Simulation summary

N1 Pt1 Zr3 [Cmcm] by r2SCAN meta-GGA → G-modulus 85 GPa, Young's modulus of elasticity 221 GPa
Al1 Co2 Sn1 [Fm-3m] by r2SCAN meta-GGA → G-modulus 83 GPa, Young's modulus of elasticity 214 GPa
MnAu [P4/mmm] by r2SCAN meta-GGA → G-modulus 38 GPa, Young's modulus of elasticity 104 GPa
C2 Ta1 U1 [I4₁/amd] by r2SCAN+rVV10 → G-modulus 97 GPa, Young's modulus of elasticity 259 GPa
Se4 Te1 Y5 [C2/m] by r2SCAN meta-GGA → G-modulus 34 GPa, Young's modulus of elasticity 89 GPa
F6 Hf1 Rb2 [P-3m1] by r2SCAN meta-GGA → G-modulus 15 GPa, Young's modulus of elasticity 38 GPa
As1 Ga4 Sb3 [I-42m] by r2SCAN+rVV10 → G-modulus 37 GPa, Young's modulus of elasticity 93 GPa
Sb2Te3 [C2/m] by r2SCAN+D4 → G-modulus 8 GPa, Young's modulus of elasticity 21 GPa; vs experiment: Sb2Te3 (R-3m): shear modulus = 18 GPa (polycrystal, 300 K, resonant ultrasound), Young's modulus = 45 GPa (polycrystal, 300 K, resonant ultrasound)